Calculated properties

At the PBEsol level, orthorhombic Y2ScInN4 in Pmm2, No. 25 (-1.2% uniaxial deformation along [001]) shows a mean atomic volume of 13 Å³ per atom.
At the HSE06 level, hexagonal Ta4ZnC2P in P-6m2, No. 187 shows a mean atomic volume of 14 Å³ per atom.
In experiments on unstrained Au (Fm-3m), the volume is 16.96 Å³/atom (diffraction). At the EAM (force field) level, Au (-1.5% uniaxial deformation along [001]) shows a mean atomic volume of 17 Å³ per atom.
At the HSE06 level, rhombohedral Fr4ZnSb2 in R-3m, No. 166 shows a mean atomic volume of 56 Å³ per atom.